First-principles data

formula; space group; system; functional; remark; result; experimental value
wolframite-type MgO₄W; -; Hf_W center, 1 in every 8 substituted; DFT (PBEsol); -; "computed largest energy gap near the Fermi level 3.125 eV; computed energy separation between the highest filled and lowest empty states 0.000 eV"; undoped MgO4W (wolframite, P2/c): band gap = 4.06 eV (direct, optical absorption)
Nb3Ti5C8; R3m; B substituting for C (site 2 of 8), 12.5% B; vdW-DF; -; density of states N(E) averaged over approximately EF ± 0.4 eV 0.268 states/eV per atom; -
Hf₂S₇SeSn₂; Pm; V_S× center (site 7 of 7), supercell of 24 atoms; DFT (PBEsol); doubtful; "cell spin magnetic moment 0.222 μB; largest local spin magnetic moment μ_spin 0.074 μB"; -
Au₃Cu₂; Immm; (001) surface, 22.5 Å thick layer; HSE06 hybrid DFT; doubtful: it includes the strain energy of another functional's geometry; surface energy σ 1.04 J/m²; Cu0.4Au0.6 (alloy): mean surface energy = 0.91 J/m² (1123 K)
C₇Hf₄Ta₃; C2/m; -; r2SCAN meta-GGA; -; average distance between Ta and its 6 nearest neighbours 2.251 Å; -
O₄TaV; C2/m; Vac_Ta× center, supercell of 36 atoms; HSE06 hybrid DFT; doubtful; computed largest energy gap near the Fermi level 1.006 eV; -
C₂GaV₃; P6₃/mmc; Ge_Ga center, 1 in every 8 substituted; PET-OMat-S (machine-learned potential); -; ΔE_sub 0.03 eV; -
AuGa₂Pt; Pmc2₁; -; DFT (PBEsol); -; lowest q = 0 optical phonon frequency ν_opt (minus sign if imaginary) 54.07 cm^-1; -
AuBiCuIn; P3m1; V_Cu× center, supercell size: 36 atoms, reference: pure elements; DFT (PBEsol); -; formation energy 0.09 eV; -
K2TeS3; P21/c; Nb substituting for Te, 1 in 4; GAM; -; ΔE_sub -1.47 eV; -
Ir3PtCu4; C2/m; Ag substituting for Ir (next to 8 Cu, 2 Ir and 2 Pt), 16.7% Ag; SCAN+rVV10; -; density of states N(E) averaged over approximately EF ± 0.4 eV 0.869 states/eV per atom; -
NaPSe₃; C2/m; -; DFT (PBEsol); -; harmonic mean of the directional hole effective masses 0.474 m₀; -
AlCo₂Ni; P4/mmm; V_Ni× center, supercell of 32 atoms; DFT (PBEsol); -; "mean radial shift ⟨Δr⟩ of the defect's first neighbours (negative if inward) -0.028 Å; max. displacement of host atoms 0.078 Å"; -
Hf₃Pt₂Se₁₀; C2/m; -; r²SCAN+D3(BJ)+SOC; -; computed minimum direct band gap 0.766 eV; -
Al₂Ga₃NP₄; Cm; (010) surface, 5.6 Å thick layer; r2SCAN meta-GGA; -; surface energy σ 0.98 J/m²; -
AuGeY; Cmc2₁; -; r2SCAN meta-GGA; -; computed band gap 0.00 eV; AuGeY (P63mc): band gap = 0 eV (a metal, no gap)